First-principles data

[DFT-r2SCAN] Si₂CGe (P4̄m2, #115), B_C, 25% B: lattice constant a = 3.428 Å, lattice constant c = 5.213 Å, mean distance from the doped site to its 4 nearest neighbours = 2.012 Å, change in volume per atom = 1.615 %
[DFT-PBEsol] MgGeO₃ (C2/m, #12): lattice constant a = 11.04 Å, lattice constant b = 2.949 Å, lattice constant c = 6.456 Å, density = 4.747 g/cm³, mean distance to the nearest neighbour = 1.869 Å, β of the conventional cell = 105.3 ° [measured: MgGeO3 (ilmenite, R-3): density = 4.97 g/cm³]
[DFT-PBEsol] HfTi2GeO8 (Pmmm): lattice constant a = 2.999 Å, lattice constant b = 6.540 Å, lattice constant c = 6.546 Å
[DFT-PBEsol] Bi₂Sb₂STe₅ (P1, #1): lattice constant a = 4.256 Å, lattice constant b = 7.354 Å, lattice constant c = 10.32 Å
[DFT-PBE] ZnSiCS, free-standing 2D crystal: lattice constant a = 3.489 Å, mean distance to the nearest neighbour = 1.965 Å, height between the outermost atoms = 3.180 Å, mean distance from Zn to its 3 nearest neighbours = 2.030 Å
[DFT-PBEsol] M'-type TaGdO₄: lattice constant a = 5.155 Å, lattice constant b = 5.476 Å, lattice constant c = 5.336 Å [measured: a = 5.17 Å (on the paper's own axes)]
[DFT-r2SCAN] ordered Si₀.₅Ge₀.₅ (I2₁2₁2₁, #24), In_Si (site 2 of 2), 1 in 16: lattice constant a = 5.560 Å, lattice constant b = 5.560 Å, lattice constant c = 11.25 Å, mean distance from the doped site to its 4 nearest neighbours = 2.563 Å, change in volume per atom = 1.886 %
[DFT-PBEsol] ordered Cd₀.₂Zn₀.₈Se (R3m, #160), Sb_Se (site 3 of 5), 20% Sb: lattice constant a = 4.037 Å, lattice constant c = 51.83 Å, mean distance from the doped site to its 4 nearest neighbours = 2.635 Å, change in volume per atom = 3.780 %
[rev-vdW-DF2] MoWSe₃Te (P3m1, #156), Mo-site vanadium, 1 in 4: lattice constant a = 3.368 Å, lattice constant c = 13.18 Å, mean distance from the doped site to its 6 nearest neighbours = 2.578 Å, change in volume per atom = -0.599 %
[DFT-PBE] InSc₄YN₆ (C2, #5), O_N (site 2 of 3), 1 in 18: lattice constant a = 5.638 Å, lattice constant b = 9.796 Å, lattice constant c = 5.650 Å, mean distance from the doped site to its 6 nearest neighbours = 2.363 Å, change in volume per atom = -0.183 %
[DFT-PBE] Zr₂Hf₂CN₃ (R3m, #160), Se_N (next to 3 Hf and 3 Zr), 1 in 12: lattice constant a = 3.293 Å, lattice constant c = 32.31 Å, mean distance from the doped site to its 6 nearest neighbours = 2.544 Å, change in volume per atom = 4.093 %
[DFT-PBEsol] HfTaNb2N4 (P3m1): lattice constant a = 2.987 Å, lattice constant c = 11.01 Å
[DFT-r2SCAN] α-BiLi, Zn_Li, 25% Zn: lattice constant a = 3.379 Å, mean distance from the doped site to its 12 nearest neighbours = 3.236 Å
[DFT-PBE] ordered Sn₀.₂₅Si₀.₇₅ (Pmma, #51): lattice constant a = 4.001 Å, lattice constant b = 4.084 Å, lattice constant c = 11.63 Å, density = 3.546 g/cm³, mean distance to the nearest neighbour = 2.443 Å, shortest distance between two atoms other than H = 2.397 Å
[DFT-PBE] Si₄Ge₃C (P4̄3m, #215), In_Si, 1 in 16: lattice constant a = 5.332 Å, mean distance from the doped site to its nearest neighbour = 2.295 Å, change in volume per atom = 1.893 %
[DFT-PBEsol] WMoN2 (P-3m1), V substituting for W, 1 in 9: lattice constant a = 2.823 Å, lattice constant c = 5.668 Å, mean distance from the doped site to its 6 nearest neighbours = 2.122 Å, change in volume per atom = -0.765 %
[DFT-PBEsol] BAl₃N₄ (P4̄3m, #215): lattice constant a = 4.195 Å, density = 3.325 g/cm³, mean distance to the nearest neighbour = 1.735 Å, mean distance from B to its 4 nearest neighbours = 1.649 Å
[DFT-PBE] InCa₂N (Cmcm, #63): lattice constant a = 3.510 Å, lattice constant b = 20.42 Å, lattice constant c = 5.012 Å [measured: a = 3.532, b = 20.204, c = 4.969 Å (diffraction, on the paper's own axes)]
[DFT-PBEsol] AlAsN₂O (Cc, #9), Sn_Al, 1 in 6: lattice constant a = 9.556 Å, lattice constant b = 5.830 Å, lattice constant c = 5.099 Å, mean distance from the doped site to its 4 nearest neighbours = 2.117 Å, change in volume per atom = 3.239 %
[DFT-r2SCAN] cubic PdSe₂: lattice constant a = 6.238 Å
[DFT-PBEsol] MoN (I4/mmm, #139): lattice constant a = 2.825 Å, lattice constant c = 11.41 Å, density = 8.020 g/cm³, mean distance to the nearest neighbour = 2.063 Å, shortest distance between two atoms = 2.063 Å [measured: MoN (hexagonal): density = 9.18 g/cm³ (theoretical density)]
[DFT-PBEsol] HfTiN2 (P4/mmm), Ta substituting for Hf, 1 in 8: lattice constant a = 3.087 Å, lattice constant c = 4.357 Å, mean distance from the doped site to its 6 nearest neighbours = 2.177 Å, change in volume per atom = -0.602 %
[DFT-PBE] ThCr2Si2-type Pd₂LaAs₂, Ni_Pd, 1 in 10: lattice constant a = 4.337 Å, lattice constant c = 10.46 Å, mean distance from the doped site to its 4 nearest neighbours = 2.416 Å, change in volume per atom = -1.149 %
[DFT-PBE] rock-salt RbI, Br_I, 1 in 16: lattice constant a = 7.458 Å, mean distance from the doped site to its 6 nearest neighbours = 3.625 Å, change in volume per atom = -1.079 %
[DFT-r2SCAN] Sc3AlIn2N6 (Cm), O substituting for N (next to 1 Al, 4 In and 1 Sc), 8.33% O: lattice constant a = 16.48 Å, lattice constant b = 3.180 Å, lattice constant c = 5.522 Å, mean distance from the doped site to its 6 nearest neighbours = 2.316 Å, change in volume per atom = -0.030 %
[rev-vdW-DF2] FeMnSe₂ (P4̄m2, #115): lattice constant a = 3.543 Å, lattice constant c = 5.769 Å, density = 6.161 g/cm³, mean distance to the nearest neighbour = 2.373 Å, mean spacing of the layers = 5.769 Å
[DFT-PBE] ordered Mg₀.₅Zn₀.₅Se (P3m1, #156), Br_Se (next to 4 Mg), 1 in 16: lattice constant a = 4.180 Å, lattice constant c = 13.64 Å, mean distance from the doped site to its 4 nearest neighbours = 2.787 Å, change in volume per atom = 2.268 %
[DFT-r2SCAN] ordered Ge₀.₄Si₀.₆ (Cm, #8), P_Si (site 4 of 6), 1 in 18 (remark: doubtful): lattice constant a = 12.93 Å
[DFT-r2SCAN] YKS₂ (R3̄m, #166), As_S, 25% As: lattice constant a = 4.012 Å, lattice constant c = 22.96 Å, mean distance from the doped site to its 3 nearest neighbours = 2.978 Å, change in volume per atom = 3.078 %
[DFT-PBEsol] SnGe₂SeTe₂ (P3m1, #156), I_Te (3-fold site), 1 in 8: lattice constant a = 4.178 Å, lattice constant c = 10.61 Å, mean distance from the doped site to its 3 nearest neighbours = 3.042 Å, change in volume per atom = 0.866 %
[DFT-PBE] ordered Mg₀.₂₅Zn₀.₇₅O (R3̄m, #166), F_O (next to 6 Zn), 1 in 16: lattice constant a = 3.073 Å, lattice constant c = 30.09 Å, mean distance from the doped site to its 6 nearest neighbours = 2.282 Å, change in volume per atom = 2.373 %
[DFT (LDA)] LiSbSe₂ (Cm, #8): lattice constant a = 5.617 Å, lattice constant b = 5.614 Å, lattice constant c = 5.653 Å, density = 5.341 g/cm³, mean distance to the nearest neighbour = 2.618 Å, β of the conventional cell = 90.57 °